Simulation summary

According to LDA (VWN), TiNbRu4 (space group F-43m) has a theoretical VBM–CBM gap of 0.00 eV. Experiment gives CaTiO3 (Pnma) a volume of 11.17 Å³/atom (diffraction). According to PET-MAD-S 1.6 (machine-learned potential), cubic CaTiO$_{3}$ (space group Pm$\bar{3}$m) has a V/N of 11.4 Å3/atom. When Mg (P63/mmc) is measured, the longitudinal speed of sound is 5.77 km/s (ultrasonic) and the Debye temperature is 410 K (calorimetric, from low-temperature heat capacity). When Mg (hcp, P63/mmc) is measured, the Poisson's ratio is 0.29 (polycrystal). When Mg (phase not stated) is measured, the transverse speed of sound is 3.05 km/s (polycrystal, drawn and annealed). At the DFT (PBEsol) level, fcc Mg shows a C44 of 25.41 GPa, a Poisson's ratio (Voigt–Reuss–Hill average) of 0.315, a longitudinal sound speed in the polycrystalline material of 5.698 km s⁻¹, a v$_{t}$ (polycrystal) of 2.960 km s⁻¹ and a Debye temperature (elastic) of 349.0 K. As measured, unstrained WSe2 (P63/mmc) has a volume of 20.15 Å³/atom (diffraction). According to MACE-MPA-0+D3(BJ) (machine-learned potential), 2H-WSe$_{2}$ (under biaxial strain of +0.5% in the (0001) plane) has a V/N of 20.8 Å3/atom.